DFT results

compound	space group	system	theory	remark	result	experimental value
aluminum indium gallium antimonide AlInGaSb₃	Pmn2₁	superlattice period 2 + 2	PBE	-	ρ_calc 4.956 g/cc; nearest-neighbor distance averaged over all atoms 2.723 angstrom; a-axis length 4.500 angstrom; lattice parameter b 9.016 angstrom; c-axis lattice parameter 19.05 angstrom; mean In–neighbor distance (4 nearest neighbors) 2.843 angstrom	-
Heusler Co₂FeGe	-	-	PBE	-	ΔH_f -0.16 eV/atom	formation enthalpy -46 kJ/mol (give or take 0.022, at 298 K, by direct synthesis calorimetry)
indium gallium sulfide InGaS₂	-	atomically thin sheet, bilayer, one layer rotated by 180°, S directly above In	PET-OMat-S+D3(BJ) (machine-learned potential)	-	interlayer binding energy of the bilayer 0.292 J/m²	-
intermetallic YFeNi₃Pt	P6̄m2	-	PBEsol	-	DOS within ~0.4 eV of E_F 1.098 states/eV per atom; DOS spin polarization near E_F -44.26 %; maximum local spin moment 2.627 μB	-
CoNi3Al4Si4	P21/m	4 + 4 superlattice	LDA	-	mean atomic volume 13.5 Å³/atom	-
Tl₂Al₂SSe₃	P3m1	-	PBE+D3(BJ)	-	direction-averaged hole mass m_h (harmonic mean) 0.280 mₑ	-
intermetallic AlAg	Pbcm	superlattice period 2 + 2	PET-MAD-S 1.6 (machine-learned potential)	-	mean atomic volume 16.4 Å³/atom	AlAg (R-3m): volume 17.18 Å³/atom (diffraction)
indium sodium lithium oxide In₂NaLiO₂	P4/mmm	superlattice period 1 + 1	LDA	doubtful: it includes the strain energy of another functional's geometry	ΔH_f -1.14 eV/atom	-
vanadium telluride VTe₂	-	atomically thin sheet	LDA	doubtful: it includes the strain energy of another functional's geometry	ΔH_f -0.24 eV/atom	-
iron bromide FeBr₂	-	atomically thin sheet, two monolayers in the same orientation, bromine above iron	rev-vdW-DF2	-	magnetic moment 1.33 Bohr magnetons per atom	-
barium silver arsenide BaAgAs	P6₃/mmc	-	HSE06	doubtful: the step to a band edge, which was taken from another method's bands, may not hold here	computed band gap 0.73 eV	-
HfZrCr2C2N2	P3m1	1 + 1 superlattice	HSE03	not the ground state	maximum local spin moment 2.359 μB	-
WSeS	P6̄m2	superlattice period 2 + 2	PBE	doubtful	effective mass of electrons 0.43 mₑ	-
MnAs	Pnma	-	WC	-	DOS within ~0.4 eV of E_F 0.629 states/eV per atom; DOS spin polarization near E_F -36.81 %; maximum local spin moment 1.728 μB	MnAs (NiAs type, P63/mmc): ordered moment 3.4 μB (for Mn)
Co4NiCu3	P2	-	PBE	-	magnetic moment 0.90 Bohr magnetons per atom	-
MgFeS₂O₈	Amm2	superlattice period 2 + 2	PBE	-	maximum local spin moment 3.610 μB	-